Computed values

Compound & Symmetry & Case & Functional & Remark & Result & lab value \\
\hline
MgAcReO$_6$ & P312, #149 & (11$\bar{2}$0) surface, thickness t = 5.2 Å & HSEsol & - & calculated band gap 2.8 eV & - \\
Mo$_2$P$_3$ & P$\bar{6}$m2, #187 & neutral vacancy on the phosphorus sublattice (VP) (4-fold site), 35-atom supercell, P-rich conditions & r²SCAN & - & defect formation enthalpy ΔH$_f$ 3.3 eV & - \\
Mo$_3$Ga$_2$B$_2$ & Immm, #71 & - & r²SCAN & - & mean nearest-neighbour (NN) distance of gallium for a coordination number of 2 2.193 Å & - \\
IrSi & P21/c & (100) surface, 12.6 Å film & GGA-PBEsol & - & work function 5.0 eV & IrSi (Pnma): work function = 5.08 eV (photoemission in UHV) \\
LuAuIn & P31m & Ga substituting for Au (next to 3 In and 6 Lu), 1 in 9 & HSE & doubtful: it includes the strain energy of another functional's geometry & substitutional energy 0.9 eV & - \\
ordered CdSi$_{0.5}$Ge$_{0.5}$PAs & P1, #1 & - & SevenNet-l3i5 (machine-learned potential) & - & mean atomic volume 24 Å³/atom & - \\
CaCuIn$_2$ & Cmcm, #63 & (010) surface, thickness t = 16.0 Å & vdW-DF3-opt1 & doubtful: it includes the strain energy of another functional's geometry & surface energy 0.8 J/m² & - \\
ordered ZnSe$_{0.5}$Te$_{0.5}$ & I$\bar{4}$2d, #122 & - & PET-OMat-S (machine-learned potential) & - & ΔH$_f$ -0.6 eV atom⁻¹ & - \\
Rh$_2$AgSe$_4$ & I4$_1$/amd, #141 & neutral silver on the rhodium site (AgRh), periodic cell with 28 atoms & HSE & - & D(E) averaged from about 0.4 eV below to about 0.4 eV above E$_F$ 0.403 states/eV per atom & - \\
ordered In$_{0.8}$Ga$_{0.2}$As & I$\bar{4}$m2, #119 & (100) surface, thickness t = 8.5 Å & r2SCAN+D3(BJ)-ATM & - & electron affinity χ 4.0 eV & - \\
Fr$_2$Na$_3$Br$_5$ & C2/m, #12 & neutral hydrogen at an interstitial site (H$_{i}$), periodic cell with 30 atoms & PBEsol+SOC & - & total magnetic moment per cell 0.995 μB; magnitude of the largest atomic orbital magnetic moment 0.002 μB & - \\
Ni$_6$SiS$_2$ & I4mm, #107 & (100) surface, thickness t = 3.5 Å & r²SCAN & - & work function 4.7 eV & - \\
Ta$_3$WTi$_2$C$_6$ & P$\bar{1}$, #2 & - & MS1 & - & D(E) averaged from about 0.4 eV below to about 0.4 eV above E$_F$ 0.324 states/eV per atom & - \\
HfZr$_2$N & Cmc2$_1$, #36 & (100) surface, thickness t = 6.4 Å & HSE & - & D(E) averaged from about 0.2 eV below to about 0.2 eV above E$_F$ 0.611 states/eV per atom & - \\
NiAs-type titanium monosulphide & - & ruthenium incorporated on the titanium sublattice (RuTi), 1 out of 18 & r2SCAN+SOC & doubtful: it includes the strain energy of another functional's geometry & substitutional energy 2.8 eV & - \\
Cd2BiSbAs2O10 & P1 & - & MACE-MPA-0 (machine-learned potential) & - & shear sound speed (polycrystalline) 1.975 km s⁻¹; Debye temperature derived from elastic moduli 263.1 K & - \\